Simulation summary

Within PET-OMat-S (machine-learned potential), Hf2NbCN2 (space group P-3m1) is found to have a GH of 152.4 GPa, a Young's modulus (Voigt–Reuss–Hill average) of 381.3 GPa, an elastic tensor component C11 of 451.4 GPa, an elastic tensor component C12 of 143.8 GPa, an elastic tensor component C13 of 175.2 GPa and an elastic tensor component C33 of 405.8 GPa.
Within PET-OMAD-S (machine-learned potential), TaN (space group #194) is found to have a GH of 188.8 GPa, a Young's modulus (Voigt–Reuss–Hill average) of 473.3 GPa, an elastic tensor component C11 of 552.0 GPa, an elastic tensor component C12 of 215.7 GPa, an elastic tensor component C13 of 196.9 GPa and an elastic tensor component C33 of 554.0 GPa. In the lab, TaN (hexagonal) shows a Young's modulus of 590 GPa.
α-Mg3Sb2 (at 2 GPa) was studied in PBEsol, where its GH equals 22.04 GPa, its Young's modulus (Voigt–Reuss–Hill average) equals 58.19 GPa, its elastic tensor component C11 equals 86.68 GPa, its elastic tensor component C12 equals 47.67 GPa, its elastic tensor component C13 equals 30.66 GPa and its elastic tensor component C33 equals 93.52 GPa. In the lab, Mg3Sb2 (P-3m1) at ambient pressure shows a shear modulus of 15.7 GPa (resonant ultrasound spectroscopy) and a Young's modulus of 41 GPa (approximate value).
Within MACE-MPA-0 (machine-learned potential), fcc Pd is found to have a GH of 46.28 GPa, a Young's modulus (Voigt–Reuss–Hill average) of 125.1 GPa, an elastic tensor component C11 of 170.7 GPa, an elastic tensor component C12 of 125.5 GPa, an elastic tensor component C44 of 74.48 GPa and a Poisson's ratio (Voigt–Reuss–Hill average) of 0.352. Experiment gives it a shear modulus of 48 GPa (polycrystal, 298 K), a Young's modulus of 117 GPa (99.5% purity), a C11 of 227.1 GPa (fcc, 298 K), a C12 of 176 GPa (cubic, single crystal, 298 K, adiabatic), a C44 of 71.2 GPa (0 K, low-temperature limit) and a Poisson's ratio of 0.393 (polycrystal, 291 K, pure, cast).
ordered Zn0.5Cd0.5Se (space group #115) was studied in PET-OMAD-S (machine-learned potential), where its GH equals 21.23 GPa, its Young's modulus (Voigt–Reuss–Hill average) equals 56.52 GPa, its maximum zone-centre phonon frequency ω_max of the modelled cell equals 201.3 cm^-1, its excess enthalpy over a mechanical mixture of F-43m ZnSe and F-43m CdSe equals 12.01 meV atom⁻¹, its Poisson's ratio (Voigt–Reuss–Hill average) equals 0.331 and its polycrystalline longitudinal sound velocity equals 3.895 km/s.
rock-salt MgS (space group #225) was studied in PBEsol, where its GH equals 54.98 GPa, its Young's modulus (Voigt–Reuss–Hill average) equals 133.6 GPa, its elastic tensor component C11 equals 153.1 GPa, its elastic tensor component C12 equals 40.54 GPa and its elastic tensor component C44 equals 54.14 GPa.
Within PET-OMAD-S (machine-learned potential), CaNi2Ge2 (space group I4/mmm) is found to have a GH of 37.51 GPa, a Young's modulus (Voigt–Reuss–Hill average) of 99.24 GPa, an elastic tensor component C11 of 161.4 GPa, an elastic tensor component C12 of 35.15 GPa, an elastic tensor component C13 of 76.90 GPa and an elastic tensor component C33 of 142.7 GPa.
Within PET-OMat-S+D3(BJ) (machine-learned potential), YScN2 (space group #115) is found to have a GH of 36.62 GPa, a Young's modulus (Voigt–Reuss–Hill average) of 100.3 GPa, an elastic tensor component C11 of 193.0 GPa, an elastic tensor component C12 of 81.54 GPa, an elastic tensor component C13 of 116.9 GPa and an elastic tensor component C33 of 140.7 GPa.
Within PBE, c-BN is found to have a GH of 381.5 GPa, a Young's modulus (Voigt–Reuss–Hill average) of 852.6 GPa, an elastic tensor component C11 of 779.4 GPa, an elastic tensor component C12 of 167.3 GPa and an elastic tensor component C44 of 442.1 GPa. Measurements on BN (F-43m) find a shear modulus of 410 GPa (zincblende, ceramic, resonance ultrasound spectroscopy with micromechanics correction), a Young's modulus of 850 GPa (cubic, polycrystal, bulk, 100 nm indent depth, nanoindentation), a C11 of 820 GPa (cubic, 298 K), a C12 of 190 GPa (cubic, 298 K) and a C44 of 480 GPa (cubic).
Within PBEsol, zinc-blende CdTe (+2% biaxial strain in the (001) plane) is found to have a GH of 14.08 GPa, a Young's modulus (Voigt–Reuss–Hill average) of 37.68 GPa, an energy difference ΔE with respect to the unstrained lattice of 3.136 meV atom⁻¹, an average in-plane stress (σxx + σyy)/2 (tensile > 0) of 0.756 GPa and a Poisson's ratio (Voigt–Reuss–Hill average) of 0.338. In the lab, CdTe (F-43m) shows a Young's modulus of 38.1 GPa (literature aggregate value). In the lab, unstrained CdTe (F-43m) shows a shear modulus of 14.2 GPa and a Poisson's ratio of 0.4.
Al2S3 (space group #9) was studied in PET-OMAD-S (machine-learned potential), where its GH equals 26.73 GPa, its Young's modulus (Voigt–Reuss–Hill average) equals 63.58 GPa, its Poisson's ratio (Voigt–Reuss–Hill average) equals 0.189, its polycrystalline longitudinal sound velocity equals 5.448 km/s, its polycrystalline transverse sound velocity equals 3.373 km/s and its elastic Debye temperature θD equals 399.9 K.
calcite-type AlBO3 (space group R-3c) was studied in PBEsol, where its GH equals 143.2 GPa, its Young's modulus (Voigt–Reuss–Hill average) equals 352.1 GPa, its elastic tensor component C11 equals 506.7 GPa, its elastic tensor component C12 equals 145.3 GPa and its elastic tensor component C13 equals 93.95 GPa.